Computed values

We ran PBEsol on GeSb2SeTe3 [#160] (+2.4% uniaxial strain along [0001]) and found that its average volume per atom is 28.0 Å³ per atom. We ran PET-MAD-S 1.6 (machine-learned potential) on CaPd2As2 [#139] and found that its average volume per atom is 18.9 Å³ per atom. When β-NiZn [#221] is calculated with PBE, the average volume per atom is 12.1 Å³ per atom. As measured, it has a volume of 12.30 Å³/atom (diffraction). We ran PBE on ZnIn2GeO6 [#187] and found that its average volume per atom is 12.6 Å³ per atom. We ran PBEsol on CuBiTe2 [#62] and found that its average volume per atom is 29.1 Å³ per atom. When Ge5Si3 [#160] (-1.5% biaxial strain in the (0001) plane) is calculated with Tersoff (force field), the average volume per atom is 21.1 Å³ per atom. We ran PBEsol on L10 PdAu and found that its average volume per atom is 15.9 Å³ per atom. We ran rigid-ion Morse (force field) on BaCaZrTiO6 [#216] and found that its average volume per atom is 13.2 Å³ per atom. When Cu2CdSnO4 [#107] (at 10 GPa) is calculated with optB88-vdW, the average volume per atom is 11.6 Å³ per atom. When Ti3Hf2C2N3 [#160] (+1.2% biaxial strain in the (0001) plane) is calculated with PET-OMat-S (machine-learned potential), the average volume per atom is 11.0 Å³ per atom. When antiperovskite Ca3SnO [#221] is calculated with PBEsol, the average volume per atom is 21.8 Å³ per atom. Experimentally, Ca3SnO (Pm-3m) has a volume of 22.59 Å³/atom (diffraction). We ran PBEsol on Ga4PAs3 [Pc] and found that its average volume per atom is 22.0 Å³ per atom. We ran PBE on In3Ga3Al2As8 [#156] (+1.2% biaxial strain in the (0001) plane) and found that its average volume per atom is 26.4 Å³ per atom. When rock-salt SnTe (-1% biaxial strain in the (001) plane) is calculated with PBE, the average volume per atom is 32.8 Å³ per atom. Experimentally, unstrained SnTe (Fm-3m) has a volume of 31.11 Å³/atom (diffraction). We ran r2SCAN on SrGaGeH [#156] and found that its average volume per atom is 19.3 Å³ per atom. We ran MACE-MPA-0 (machine-learned potential) on CaNi2O4 [#88] (+2.4% biaxial strain in the (001) plane) and found that its average volume per atom is 11.6 Å³ per atom. We ran PBE on Ga4Sb3Bi [#215] and found that its average volume per atom is 30.8 Å³ per atom. When Bi8Te9 [#166] (+1.5% uniaxial strain along [11-20]) is calculated with PET-MAD-S 1.6+D3(BJ) (machine-learned potential), the average volume per atom is 35.0 Å³ per atom. Experimentally, unstrained Bi8Te9 (R-3m) has a volume of 34.02 Å³/atom (diffraction). We ran SevenNet-l3i5 (machine-learned potential) on Mg3ZnO4 [#8] and found that its average volume per atom is 12.3 Å³ per atom. We ran rigid-ion Morse (force field) on BaSrTi2O6 [#8] (-2% biaxial strain in the (001) plane) (remark: doubtful) and found that its average volume per atom is 12.2 Å³ per atom. When BP [#194] is calculated with rev-vdW-DF2, the average volume per atom is 16.0 Å³ per atom. When BP (F-43m) is measured, the volume is 11.77 Å³/atom (diffraction). We ran MACE-MPA-0 (machine-learned potential) on NiCoO2 [#166] and found that its average volume per atom is 10.5 Å³ per atom. When In3Sn [#65] (+0.75% biaxial strain in the (010) plane) is calculated with PBE, the average volume per atom is 27.9 Å³ per atom. We ran revPBE on WReO6 [P4/mmm] and found that its average volume per atom is 13.8 Å³ per atom. We ran MACE-MPA-0+D3(BJ) (machine-learned potential) on SnGeSi2O8 [#44] and found that its average volume per atom is 9.4 Å³ per atom. We ran LDA on NbMoN2 [#164] (-2% uniaxial strain along [0001]) and found that its average volume per atom is 10.0 Å³ per atom. We ran MACE-MPA-0 (machine-learned potential) on L12 TiPd3 and found that its average volume per atom is 15.1 Å³ per atom. Measurements on it find a volume of 13.94 Å³/atom (diffraction). When BiSbSe3 [#62] (-3% uniaxial strain along [010]) is calculated with LDA, the average volume per atom is 26.3 Å³ per atom. When Sn2GeSi [#160] is calculated with r2SCAN, the average volume per atom is 28.0 Å³ per atom. When Co [#227] is calculated with PBE, the average volume per atom is 11.5 Å³ per atom. In the lab, Co (Fm-3m) shows a volume of 11.13 Å³/atom (291 K, diffraction). When Mg3CdN2I2 [#35] (+1.6% uniaxial strain along [010]) is calculated with PBE+D3, the average volume per atom is 22.9 Å³ per atom. We ran PBE+D3(BJ) on In2GaSe2S2 [#156] (at 4 GPa) and found that its average volume per atom is 23.4 Å³ per atom.